DFT results

DFT (PBE) gives monoclinic HfO2 (space group P21/c) (-1% biaxial strain in the (100) plane) a calculated smallest direct gap of 4.020 eV. Measurements on unstrained HfO2 (monoclinic, P21/c) find a smallest direct gap of 5.61 eV (powder, 300 K, diffuse reflectance).
PBE+D3(BJ) predicts that hexagonal S<sub>4</sub>TaW (space group P-6m2) has a lattice constant a of 3.228 Å, a lattice constant c of 12.03 Å, a density of 7.543 g/cm³, a mean distance to the nearest neighbour of 2.436 Å, a shortest distance from Ta to its first shell of neighbours of 2.450 Å and a longest distance from Ta to its first shell of neighbours of 2.450 Å.
r2SCAN meta-GGA predicts that A15 GaMo<sub>3</sub> (+1.5% axial strain in the [001] direction) has a volume of 15 Å³ per atom. Experiment gives unstrained GaMo3 (Pm-3n) a volume of 15.06 Å³/atom (30 K, diffraction).
PET-OMat-S (machine-learned potential) predicts that hexagonal ordered Hf<sub>0.5</sub>Zr<sub>0.5</sub>N (space group P-6m2) (remark: without LO-TO splitting) has a highest zone-center phonon of 626 cm⁻¹.
DFT (PBEsol) gives cubic CMg<sub>3</sub>Te (space group Pm-3m) (biaxially strained by -1.2% in the (001) plane) a calculated smallest direct gap of 0.592 eV.
r2SCAN meta-GGA gives orthorhombic CoIrRuTa (space group Pmmm) (-1.6% axial strain in the [100] direction) a lattice constant a of 3.708 Å, a lattice constant b of 3.828 Å, a lattice constant c of 3.877 Å, a density of 16.09 g/cm³, a mean distance to the nearest neighbour of 2.665 Å and a shortest distance from Ru to its first shell of neighbours of 2.665 Å.
PET-OMat-S (machine-learned potential) gives monoclinic Br<sub>6</sub>GeK<sub>2</sub> (space group P2<sub>1</sub>/c) a bulk modulus of 8 GPa.
PBE+U gives tetragonal Li<sub>3</sub>MnO<sub>3</sub> (space group P4<sub>2</sub>/mnm) a largest spin moment on one atom of 3.800 μB.
DFT-LDA gives PbSiAs2 (space group R3m) a volume of 28 Å³ per atom.
DFT-LDA predicts that monoclinic Hf<sub>3</sub>SSe<sub>3</sub>Te<sub>4</sub>Zr (space group Cm) ([010] axis strained by +1.6%, remaining dimensions unchanged) has a density of states within about 0.4 eV of the Fermi level of 0.225 states/eV per atom.
DFT (PBE) predicts that orthorhombic FeMnPt (space group Fmm2) (-4.5% axial strain in the [001] direction) has a density of states within about 0.4 eV of the Fermi level of 1.113 states/eV per atom, a largest spin moment on one atom of 2.589 μB and a uniaxial stress, positive in tension of -6.224 GPa.
MACE-MPA-0+D3(BJ) (machine-learned potential) gives monoclinic CuO<sub>3</sub>S (space group P2<sub>1</sub>/m) a volume of 12 Å³ per atom.